First-principles data

Cs3Tl2Sn4 (Immm) was studied in r2SCAN, where its atomic volume equals 43 Å^3/atom. Within r2SCAN+rVV10, rhombohedral I2OW (R-3, #148) is found to have an atomic volume of 29 Å^3/atom. orthorhombic Ba3NiTe4 (Cmcm, #63) was studied in r2SCAN, where its atomic volume equals 39 Å^3/atom. monoclinic N4P2SSi (P2_1, #4) was studied in r2SCAN, where its atomic volume equals 13 Å^3/atom. triclinic BiFe (P-1, #2) was studied in r2SCAN+rVV10, where its atomic volume equals 24 Å^3/atom. Within r2SCAN, hexagonal B3Zr (P6/mmm, #191) is found to have an atomic volume of 10 Å^3/atom. trigonal C4Co4Cu (P-3m1, #164) was studied in r2SCAN, where its atomic volume equals 10 Å^3/atom. cubic cobalt(II) oxide (Fm-3m, #225) was studied in r2SCAN+U, where its atomic volume equals 10 Å^3/atom. As measured, CoO (I4/mmm) has a volume of 9.58 Å³/atom (diffraction). triclinic MoN5Y3 (P-1, #2) was studied in r2SCAN, where its atomic volume equals 15 Å^3/atom. monoclinic Se4Tl2W (C2, #5) was studied in r2SCAN, where its atomic volume equals 29 Å^3/atom. trigonal B3N3Sb2Te3 (P321, #150) was studied in r2SCAN, where its atomic volume equals 22 Å^3/atom. trigonal GaMnNi2Sc2 (P-3m1, #164) was studied in r2SCAN, where its atomic volume equals 15 Å^3/atom. Within r2SCAN+rVV10, Cr2Se3 (Pbcn) is found to have an atomic volume of 19 Å^3/atom. Measurements on Cr2Se3 (R-3) find a volume of 19.49 Å³/atom (diffraction). TiF4 (P212121) was studied in r2SCAN+U+rVV10, where its atomic volume equals 12 Å^3/atom. Within r2SCAN, tetragonal SiVZr2 (I4/mmm, #139) is found to have an atomic volume of 20 Å^3/atom. CoMoN2 (P63/mmc) (no spin) was studied in r2SCAN, where its atomic volume equals 9 Å^3/atom.